{"formula": "K2AgIrCl6", "sg": "P-3m1", "xc": "r2SCAN+rVV10", "formation energy from the elements [eV per atom]": -1.4}
{"formula": "Cs2NaFeCl6 double perovskite", "sg": "Fm-3m", "experiment": "volume 27.64 Å³/atom (300 K, diffraction)", "xc": "DFT-PBE", "V/N [Å3/atom]": 29}
{"formula": "Hf2Co2Sn", "sg": "P4/mbm", "xc": "DFT-r2SCAN", "maximum on-site magnetic moment [μ_B]": 1.39, "spontaneous magnetization [T]": 0.00, "absolute value of the spin polarization at EF [%]": 0.0, "energy by which FM order is favored over the best competing order [meV per magnetic atom]": -68}
{"formula": "Ag2CdSnSe4", "sg": "I-4", "xc": "r2SCAN+rVV10", "magnetization M [μ_B/atom]": 0.0}